Simulation summary

compound & space group & case & theory & remark & volume per atom [Å3/atom] & lab value \\
\hline
monoclinic CsTlK2I4 (cesium thallium potassium iodide) & No. 10 & - & DFT-LDA & - & 42.3 & - \\
rhombohedral InGa2BAs4 & No. 160 & under biaxial strain of -2.4% in the (0001) plane & r2SCAN meta-GGA & - & 21.1 & - \\
tetragonal ordered CaSe0.5Te0.5 & No. 123 & - & DFT (PBEsol) & - & 28.3 & - \\
monoclinic TiVC (titanium vanadium carbide) & No. 11 & - & r2SCAN+SOC & - & 11.9 & - \\
delafossite AgInO2 & R-3m & - & DFT (PBEsol) & - & 14.6 & volume 14.63 Å³/atom (diffraction) \\
orthorhombic Pb2SrS3 (lead strontium sulfide) & No. 71 & - & PET-MAD-S 1.6 (machine-learned potential) & - & 27.1 & - \\
trigonal KMgBiBr6 (potassium magnesium bismuth bromide) & No. 149 & - & HSE06 hybrid DFT & - & 36.4 & - \\
tetragonal CaAl2S4 (calcium aluminum sulfide) & No. 97 & - & HSE06 hybrid DFT & - & 22.0 & - \\
rhombohedral AgNO3 & No. 167 & - & CHGNet 0.3.0 (machine-learned potential) & - & 10.4 & AgNO3 (Pbca): volume 12.97 Å³/atom (diffraction) \\
triclinic AgInGeTe3S & No. 1 & - & r2SCAN meta-GGA & - & 32.1 & - \\
orthorhombic SrSn4Se5 (strontium tin selenide) & No. 71 & [010] axis strained uniaxially by -2% & PET-OMAD-S (machine-learned potential) & - & 26.7 & - \\
trigonal WMoSe3Te & No. 156 & - & optB86b-vdW & - & 21.7 & - \\
trigonal Ga3PAsSb & No. 156 & - & HISS & - & 23.5 & - \\
MgLaPt2P2 & P-3m1 & - & HSE06 hybrid DFT & - & 18.6 & - \\
rhombohedral AgInTe2 (silver indium telluride) & No. 166 & - & DFT (PBEsol) & - & 26.0 & AgInTe2 (I-42d): volume 33.02 Å³/atom (diffraction) \\
tetragonal ordered Mg0.5Cd0.5S & No. 115 & under biaxial strain of -3.6% in the (001) plane & TPSS & - & 23.9 & - \\
YRh2NiB & P4/mmm & - & PET-MAD-S 1.6 (machine-learned potential) & - & 14.0 & - \\
tetragonal SrNbNO2 & No. 99 & - & DFT (PBEsol) & - & 13.6 & - \\
tetragonal Th2N2BrCl & No. 99 & - & DFT (PBEsol) & - & 19.7 & - \\
orthorhombic GeC & No. 44 & - & DFT-LDA & - & 11.7 & - \\
tetragonal ordered AlP0.8As0.2 & No. 119 & - & r2SCAN meta-GGA & - & 21.0 & - \\
rhombohedral ordered InSe0.5S0.5 & No. 160 & - & HSE06 hybrid DFT & - & 25.1 & - \\
Mg6Pd2Zn & P-3m1 & - & HSE06 hybrid DFT & - & 18.0 & - \\
orthorhombic SrPbO3 & - & - & DFT-LDA & - & 14.6 & volume 14.54 Å³/atom (diffraction) \\
BaCaTe2 & R-3m & - & DFT-LDA & - & 35.1 & - \\
orthorhombic LaMnSi3 (lanthanum manganese silicide) & No. 42 & - & r2SCAN+rVV10 & - & 17.4 & - \\
orthorhombic SrZnInGe2 (strontium zinc indium germanide) & No. 44 & - & N12 & - & 22.3 & - \\
orthorhombic In2Al2N3As & No. 25 & - & TM & - & 15.3 & - \\
Hf2CrMn2Fe & C2/m & - & r2SCAN meta-GGA & doubtful & 15.2 & - \\
orthorhombic TiGeSi & No. 44 & - & r2SCAN meta-GGA & - & 15.0 & - \\
monoclinic RbTlSb2S4 & No. 5 & - & SG4 & - & 29.7 & - \\
tetragonal CaMgS2 (calcium magnesium sulfide) & No. 123 & - & PBEsol+SOC & - & 20.1 & - \\